Simulation summary

We ran rev-vdW-DF2 on a 2D slab of Sn2Ge2SeTe3 and found that its calculated min. direct gap is 0.314 eV.
We ran GGA-PBEsol on tetragonal tungsten molybdenum oxide WMoO6 (space group P4cc) (+1% (110) biaxial strain) and found that its calculated min. direct gap is 0.562 eV.
We ran LDA on MnPS3 (space group C2/m) (+2.25% uniaxial strain along [010], other dimensions held) and found that its calculated min. direct gap is 1.145 eV. When unstrained MnPS3 (monoclinic, C2/m) is measured, the optical gap is 3.0 eV.
When tetragonal barium strontium titanium oxide BaSrTi2O6 (space group P4/mmm) (+0.5% [001] uniaxial strain) is calculated with GLLB-SC, the calculated min. direct gap is 3.907 eV. Experiment gives BaSrTi2O6 (alloy, Pm-3m) a smallest direct gap of 3.96 eV (film, optical transmittance).
We ran HSE06@PBE on cubic BaZrO3 (space group Pm-3m) (under an applied pressure of 6 GPa) and found that its calculated min. direct gap is 5.334 eV. When BaZrO3 (cubic perovskite, Pm-3m) at ambient pressure is measured, the smallest direct gap is 4.89 eV (UV-visible transmittance).
When monoclinic Zn2SnGeN4 (space group Pc) (+1.5% [001] uniaxial strain) is calculated with HSE06@PBE, the calculated min. direct gap is 1.857 eV.
We ran HSE on monoclinic scandium gallium aluminum nitride ScGaAl2N4 (space group Pm) (under uniaxial strain of +2.25% in the [010] direction, other dimensions fixed) and found that its calculated min. direct gap is 4.283 eV.
When tetragonal potassium tantalum niobium oxide K3Ta2NbO9 (space group P4/mmm) (+2% (110) biaxial strain) is calculated with AM05, the calculated min. direct gap is 2.095 eV.
When monoclinic LaScBr4Cl2 (space group Pm) (under uniaxial strain of +1.5% in the [001] direction, other dimensions fixed) is calculated with SCAN, the calculated min. direct gap is 2.807 eV.
When cubic BN (-1.2% [110] uniaxial strain) is calculated with HSE, the calculated min. direct gap is 10.39 eV. As measured, BN (hexagonal (h-BN), P63/mmc) has a smallest direct gap of 6.4 eV (film, 300 K, photocurrent spectroscopy).
When GeSb2Se2Te2 (space group R3m) (+1% uniaxial strain along [11-20]) is calculated with vdW-DF-cx (remark: doubtful: the gap is so narrow that the bands may be crossed or inverted), the calculated min. direct gap is 0.167 eV.
We ran HSE06@PBE on a sheet of GeBiSbS4 (+1% biaxial strain in its plane) and found that its calculated min. direct gap is 1.352 eV.